CoIn8 (P-62m, #189), biaxial ε∥ = -0.75%, (0001) plane
functional: r²SCAN
D(E) averaged from about 0.2 eV below to about 0.2 eV above EF: 0.438 states/eV per atom
avg. in-plane stress (+ = tension): -0.725 GPa

Ta2CrGe3C6 (P3m1, #156), with the lattice vectors of Ta2TiGe3C6
functional: PBEsol+SOC
magnetization M: 0.17 μ_B/atom

ScAu2Ga7 (I4/mmm, #139)
functional: SevenNet-0 (machine-learned potential)
bulk modulus B: 68 GPa

Cu4SnSiS6 (Cm, #8)
functional: HSE
remark: doubtful: it includes the strain energy of another functional's geometry
formation enthalpy: -0.50 eV atom⁻¹

AcLaTl2Te3Se (C2/m, #12), ordered Cm structure with 42% unlike-atom pairs
functional: HSE
ΔE relative to the Pm configuration: -1.004 meV atom⁻¹

CsCuZnSe2 (Cmme, #67)
functional: r2SCAN+D4
calculated electronic band gap: 2.30 eV

Ir2CoPdSi2 (P3m1, #156), with the lattice vectors of Ir2CoNiSi2
functional: r²SCAN
mean nearest-neighbour (NN) spacing: 2.385 Å
avg. 1NN shell distance (Pd site): 2.667 Å

Cd2SSe (R-3m, #166), shear strain of +4.5% between the [1-100] and [11-20] directions
functional: HSE12s
calculated minimum direct energy gap: 0.805 eV

YAlGeO5 (Pbam)
functional: MACE-MPA-0 (machine-learned potential)
V/N: 11.0 Å³ per atom

Li9BiSb2 (Immm, #71), biaxial ε∥ = -1.5%, (001) plane
functional: LDA
remark: doubtful
effective mass of electrons: 0.37 m_e

CrCo2CuN (P4/mmm, #123)
functional: r²SCAN
remark: doubtful
formation enthalpy: -0.03 eV atom⁻¹

Co2NiAl (Fm-3m, #225), -1.6% strain applied along the [111] axis
functional: SCAN
magnetization M: 0.75 μ_B/atom

YHBrI (P-3m1)
functional: r2SCAN+D3(BJ)
effective mass of electrons: 0.95 m_e

SrLi2InGe (I4mm, #107)
functional: PET-OMAD-S (machine-learned potential)
softest optical mode frequency at q = 0 (negative if unstable): 84.28 cm^-1

Ca2AgBiS4 (P2/m, #10), with the lattice vectors of Ca2AgBiSe4
functional: HSE
calculated electronic band gap: 1.97 eV

Pt7Pd (Fm-3m, #225), biaxial ε∥ = +0.75%, (001) plane
functional: GGA-PBEsol
V/N: 15.0 Å³ per atom

NiCu2Mn2O6 (R3, #146)
functional: HSE
hole effective mass (harmonic mean over directions): 1.346 m_e
max. atomic spin moment ms: 3.140 μ_B

C10H4O2Se4 (P-1, #2)
functional: rVV10
remark: doubtful: the cell isn't fully relaxed
effective mass of electrons: 2.35 m_e

GeSb3 (R-3m, #166)
functional: GGA-PBEsol
V/N: 27.2 Å³ per atom

Li2CdGeSe2Te2 (Ama2, #40)
functional: GGA-PBEsol
formation enthalpy: -0.48 eV atom⁻¹

ScGa2N3 (Amm2), on the lattice of ScAl2N3
functional: HLE16
calculated electronic band gap: 1.80 eV

Y3PtLi2 (P-3m1, #164)
functional: GGA-PBEsol
formation enthalpy: -0.38 eV atom⁻¹

YAuPb (P63/mmc)
functional: GGA-PBEsol
calculated electronic band gap: 0.00 eV

L10 FePt (P4/mmm)
functional: GGA-PBEsol
D(E) averaged from about 0.2 eV below to about 0.2 eV above EF: 0.647 states/eV per atom
mean magnitude of the group velocity on the Fermi surface: 5.120 10⁵ m/s
spin polarization near the Fermi level: -34.83 %
max. atomic spin moment ms: 2.855 μ_B
lab value: ordered moment 2.8 μB (for Fe, by neutron diffraction, on a bulk sample)